DFT results

crystal  symmetry  system  method  remark  V/N [A^3/atom]  experimental value
rhombohedral GePb4S2Se3  No. 166  -  hybrid DFT (HSE06)  -  26.8  -
tetragonal AgCuHgSnTe4  No. 82  -  SevenNet-0 (machine-learned potential)  -  33.0  -
tetragonal ordered CoGa0.2Al0.8  No. 123  -  PET-OMat-S (machine-learned potential)  -  11.7  -
tetragonal AuH6InRb2  No. 139  -  DFT (PBEsol)  -  14.1  -
orthorhombic CaMgO2 (calcium magnesium dioxide)  No. 59  -  optB88-vdW  -  11.9  -
MoCu  Pmma  -  optB86b-vdW  -  13.7  -
ThCr2Si2-type As2BaRh2  -  uniaxial strain ∥ [001]: -1%  DFT (r2SCAN)  -  21.3  -
cubic ordered Ta0.25Nb0.75C  No. 221  -  PET-MAD-S 1.6 (machine-learned potential)  -  11.3  -
tetragonal Fe2NaSb2  No. 139  -  DFT (PBEsol)  -  20.5  -
orthorhombic InNiPd4Sn2  No. 38  -  MACE-MPA-0 (machine-learned potential)  -  16.9  -
tetragonal AuCu2Li  No. 119  (110) biaxial strain, ε = +0.8%  DFT (PBEsol)  -  13.3  -
Zr3Sc3Rh4In6  Amm2  -  DFT (PBEsol)  -  19.4  -
tetragonal CrCu2Ni5  No. 139  -  BEEF-vdW  doubtful  11.4  -
purple plague (AuAl2)  -  (111) biaxial strain, ε = +2%  SCAN  -  18.1  unstrained AuAl2 (Fm-3m): volume = 18.00 Å³/atom (diffraction)
rhombohedral SrZnO2 (strontium zincate)  No. 166  -  vdW-DF2  -  20.2  SrZnO2 (Pnma): volume = 13.90 Å³/atom (diffraction)
rhombohedral AlO8Sc3Zn2  No. 166  -  DFT (r2SCAN)  -  11.3  -
hexagonal Al3ReSi2Zr3  No. 189  -  BLYP  -  18.2  -
cubic Mg2OSc6  No. 225  -  DFT (r2SCAN)  -  20.9  -
tetragonal BaPt2Sb2  No. 139  -  DFT (r2SCAN)  -  25.5  -
Mn2Co2Al7  C2/m  -1% biaxial strain in the (001) plane  DFT (PBEsol)  -  13.0  -
monoclinic HfN3V2  No. 11  -  MACE-MPA-0 (machine-learned potential)  -  9.9  -
tetragonal CdF4Pb  No. 123  -  DFT (r2SCAN)  -  15.1  -
rhombohedral Ag3NbSeTe3  No. 160  50% unlike-species pairs, Cm ordering  DFT (r2SCAN)  -  32.1  -
tetragonal CoSi2TiY2  No. 115  -  DFT (PBEsol)  -  18.3  -